Zr3Ti3C4 in C2, on the lattice of Zr3Mo3C4 by HSE06 => calculated E$_g$ 0.00 eV
HgN$_2$ in C2/m, #12 by r2SCAN+rVV10+SOC => calculated E$_g$ 0.26 eV
La$_4$S$_2$TeSeH$_4$ in C2/m, #12 by HSE06 => calculated E$_g$ 2.73 eV
MgO$_2$ in Pa-3, #205 by HISS => calculated E$_g$ 7.99 eV; vs expt.: MgO2 (Pa-3): optical gap = 4.41 eV (nanostructure, UV-Vis absorption)
kesterite Cu2ZnSnSe4 in I-4, at 6 GPa by HSE06 => calculated E$_g$ 0.99 eV; vs expt.: Cu2ZnSnSe4 (I-4) at ambient pressure: band gap = 1.0 eV
Zn$_2$Al$_2$Se$_3$Te$_2$ in P-3m1, #164 by HSE06+D3 => calculated E$_g$ 1.43 eV
Ta$_3$Nb$_5$Pt$_2$ in Amm2, #38, strained +3.6% in shear between [010] and [100] by SCAN+rVV10 => calculated E$_g$ 0.00 eV
Sn$_7$GeAs$_8$Se$_8$ in P2, #3, at p = 3 GPa by rVV10 => calculated E$_g$ 0.72 eV
Y$_3$AgAl$_3$Ge$_2$ in P-62m, #189 by HSE03 => calculated E$_g$ 0.00 eV
CsRbAu2Se2 in Amm2 by DSH => calculated E$_g$ 3.47 eV
Ti2AlN in P63/mmc, +1% biaxial strain in the (0001) plane, other dimensions held by r2SCAN+D3(BJ) => calculated E$_g$ 0.00 eV; vs expt.: unstrained Ti2AlN (MAX phase, P63/mmc): band gap = 0 eV (a metal, no gap)
KCuCl$_2$ in I-42d, #122 by r²SCAN => calculated E$_g$ 1.81 eV
Sc$_6$O in P-31m, #162, uniaxial [0001] strain of -4.5%, laterally clamped by HSE06 => calculated E$_g$ 0.00 eV
NaScPb$_2$O$_6$ in R3, #146 by HSE06 => calculated E$_g$ 2.02 eV
Lu2IClBr4 in P1 by optB88-vdW => calculated E$_g$ 3.49 eV
Be$_3$Zn$_2$SeTe$_4$ in R3m, #160 by HSE06 => calculated E$_g$ 2.13 eV